First-principles data

Compound	Symmetry	System	Theory	Remark	V/N [A^3/atom]	lab value
PbSnS2	#123	-	PET-OMAD-S (machine-learned potential)	-	24.7	-
PbSn2CdTe4	#25	-	r2SCAN	-	31.9	-
Pt2NiSi3	#160	-	HSE06	-	15.2	-
NaAu3HfTe4	P-43m	+1.2% biaxial strain in the (001) plane	PBEsol	-	30.4	-
La2FeAlO6	#123	-	MACE-MPA-0 (machine-learned potential)	-	11.7	-
SrAu2S2	#164	-	PBEsol	-	22.0	-
NbWGe2Si2	#12	-	PET-OMAD-S (machine-learned potential)	-	14.6	-
GaSF	#38	-	SevenNet-0+D3(BJ) (machine-learned potential)	-	21.1	-
Ga4Al3InAs6Sb2	Cm	+2.4% uniaxial strain along [100]	HSE06	-	25.4	-
AgCuSO4	#82	-	MACE-MPA-0 (machine-learned potential)	-	14.3	-
Cr2Rh3Cu	#123	-	PBEsol	-	12.5	-
Pt7Co	#139	-	PBEsol	not the ground state	14.6	-
CdMg4Se3Te2	#8	-	BEEF-vdW	-	30.5	-
vacancy-ordered double perovskite cesium chlorostannate	-	-	PET-MAD-S 1.6 (machine-learned potential)	-	31.9	volume = 30.77 Å³/atom (diffraction)
Hf2SnS5Te	P3m1	+4.5% biaxial strain in the (0001) plane	rev-vdW-DF2	-	25.0	-
YScIn2N4	#160	+1% biaxial strain in the (0001) plane	r2SCAN	-	13.0	-